DFT results

HSE06 gives LiZrPtIn (space group No. 216) (+1% biaxial strain in the (001) plane) a calculated VBM–CBM gap of 1.40 eV.
GW (G₀W₀@r2SCAN) gives PbHg3TeSe3 (space group Cm) a calculated VBM–CBM gap of 1.50 eV.
WC predicts that Y2Fe4Si3Ge (space group Amm2) has a calculated VBM–CBM gap of 0.00 eV.
r²SCAN gives Ga$_{2}$PAs (space group No. 156) (-1% biaxial strain in the (0001) plane) a calculated VBM–CBM gap of 1.34 eV. Experiment gives unstrained Ga2PAs (alloy, F-43m) a band gap of 2.0 eV (300 K).
DD-RSH-CAM predicts that NaCa$_{2}$AsO (space group No. 123) (on the lattice of NaCa2SbO) has a calculated VBM–CBM gap of 1.91 eV.
HSE06 predicts that SrNiCuGa (space group No. 160) has a calculated VBM–CBM gap of 0.00 eV.
HSE12s predicts that Ba$_{6}$MgZnO$_{8}$ (space group No. 155) has a calculated VBM–CBM gap of 3.62 eV.
revM11 predicts that B$_{2}$NP (space group No. 156) has a calculated VBM–CBM gap of 5.50 eV.
HSE06 predicts that MgPtPdSn (space group No. 216) has a calculated VBM–CBM gap of 0.00 eV.
HSE06 gives Ni$_{3}$Cu$_{2}$Pt (space group No. 12) a calculated VBM–CBM gap of 0.00 eV.
r2SCAN+rVV10 predicts that Sc2AlN3 (space group C2/m) (+0.75% shear strain between [010] and [100]) has a calculated VBM–CBM gap of 0.70 eV.
HSE06 gives LaCoNiP$_{2}$ (space group No. 119) (+1% biaxial strain in the (001) plane) a calculated VBM–CBM gap of 0.00 eV.
HSE06 predicts that MgZrSiO$_{5}$ (space group No. 9) has a calculated VBM–CBM gap of 6.05 eV.
LAK gives In$_{4}$Ga$_{2}$As$_{3}$Sb$_{3}$ (space group No. 156) (+1% uniaxial strain along [1-100], other dimensions held) a calculated VBM–CBM gap of 0.00 eV.
HSE06 predicts that Cu2ZnSnSe4 (space group I-42m) (+2% biaxial strain in the (110) plane, other dimensions held) has a calculated VBM–CBM gap of 0.49 eV. Measurements on unstrained Cu2ZnSnSe4 (kesterite) find a band gap of 1.0 eV (direct).
PBEsol+SOC gives Gd$_{3}$ScC (space group No. 221) (on the lattice of Gd3ScO) a calculated VBM–CBM gap of 0.00 eV.
r2SCAN+rVV10+SOC predicts that beta-hafnium chloronitride (remark: doubtful: it relaxed to a cell whose proportions differ from the given one's by over 8%) has a calculated VBM–CBM gap of 2.46 eV. In experiments on it, the band gap is 3.5 eV (β, indirect, approximate).
SCAN+rVV10 predicts that SrBO$_{3}$ (space group No. 1) (on the lattice of BaBO3) has a calculated VBM–CBM gap of 4.10 eV.
CAM-B3LYP+SOC predicts that Hg$_{2}$Te$_{2}$Se$_{3}$S (space group No. 8) (+1.5% biaxial strain in the (001) plane) has a calculated VBM–CBM gap of 3.42 eV.
GW (G₀W₀@r2SCAN) gives Ca3MgTe4 (space group P-43m) a calculated VBM–CBM gap of 4.20 eV.
WC predicts that TiIrAs (space group No. 189) has a calculated VBM–CBM gap of 0.00 eV.
SCAN predicts that TiNbN2 (space group Pmma) has a calculated VBM–CBM gap of 0.00 eV.
DD-r2SCANH predicts that WSeCl$_{4}$ (space group No. 2) (on the lattice of WSCl4) has a calculated VBM–CBM gap of 2.97 eV.
HSE06 predicts that BaZnAsH (space group No. 156) (on the lattice of BaZnPH) has a calculated VBM–CBM gap of 2.01 eV.